With DFT-PBE, we obtain for Pb4SSe3 in Pmmm a volume per atom of 29.3 Å3/atom.
With DFT-PBE, we obtain for Co8HoNiSi2 in I41/amd, #141 a volume per atom of 12.1 Å3/atom.
With DFT (r2SCAN), we obtain for Ge3O9Ti2Zr in P4/mmm, #123 a volume per atom of 12.4 Å3/atom.
Calculations on Ba2SnTiO6 in P4/mmm (-1% biaxial strain in the (110) plane) with rigid-ion Morse (force field) yield a volume per atom of 13.3 Å3/atom.
In the lab, unstrained O2Sn (P42/mnm) shows a volume of 11.91 Å³/atom (diffraction). With DFT-PBE, we obtain for O2Sn in I4/m, #87 (uniaxial strain ∥ [001]: +0.8%) a volume per atom of 15.8 Å3/atom.
With DFT-PBEsol, we obtain for CN2Zr3 in P-3m1, #164 ((11-20)-plane biaxial strain: -0.75%) a volume per atom of 12.0 Å3/atom.
Calculations on AgGaCl4 in C2/m with PBE+D3(BJ) yield a volume per atom of 22.9 Å3/atom.
With MACE-MPA-0 (machine-learned potential), we obtain for NiPd in P-3m1, #164 a volume per atom of 13.4 Å3/atom.
With rev-vdW-DF2, we obtain for S3TeW2 in Imm2, #44 (uniaxial strain ∥ [100]: -0.5%) a volume per atom of 20.3 Å3/atom.
With DFT (LDA), we obtain for As6GaIn5 in P-4m2, #115 a volume per atom of 26.4 Å3/atom.
Calculations on Al2SbAs in P-4m2 with PBE+D3(BJ) yield a volume per atom of 25.9 Å3/atom.
In the lab, CuAl2 (I4/mcm) shows a volume of 14.96 Å³/atom (diffraction). Calculations on CuAl2 in P-3m1 with SevenNet-0 (machine-learned potential) yield a volume per atom of 14.6 Å3/atom.
Calculations on AlInGa2O6 in P-3m1 with DFT-PBE yield a volume per atom of 11.2 Å3/atom.
In the lab, P2W (C2/m) shows a volume of 14.60 Å³/atom (diffraction). With DFT-PBE, we obtain for P2W in C2/m, #12 a volume per atom of 14.8 Å3/atom.
With DFT (LDA), we obtain for AsRuO3 in R3m (+1.6% biaxial strain in the (0001) plane) a volume per atom of 12.5 Å3/atom.
Calculations on Ga4InN5 in R-3m, #166 with DFT (r2SCAN) yield a volume per atom of 10.0 Å3/atom.